First-principles data

orthorhombic silicon(IV) oxide (SiO2) in #33, +1.5% biaxial strain in the (001) plane
functional: SCAN
remark: doubtful
hole effective mass mh* harmonically averaged over directions: 2.012 m0

rhombohedral Zr3CN in #161
functional: PET-OMat-S (machine-learned potential)
incompressibility: 176 GPa

monoclinic SnSi5 in #11, +1% biaxial strain in the (001) plane
functional: r2SCAN+rVV10
hole effective mass mh* harmonically averaged over directions: 0.234 m0
energy relative to the unstrained structure: 2.700 meV atom⁻¹
average in-plane stress (σxx + σyy)/2 (tensile > 0): 1.897 GPa

cubic wolfram (W) in #229
functional: PBEsol
c44: 155.9 GPa
νH: 0.288
vL (polycrystal): 5.268 km s⁻¹
vt (polycrystal): 2.876 km s⁻¹
elastic Debye temperature θD: 381.7 K
experiment: C44 152.7 GPa (single crystal, 293 K, ultrasonic), Poisson's ratio 0.28 (bulk), longitudinal speed of sound 5.2 km/s (isotropic material), transverse speed of sound 2.86 km/s (298 K), Debye temperature 383 K (calorimetric, low-temperature limit)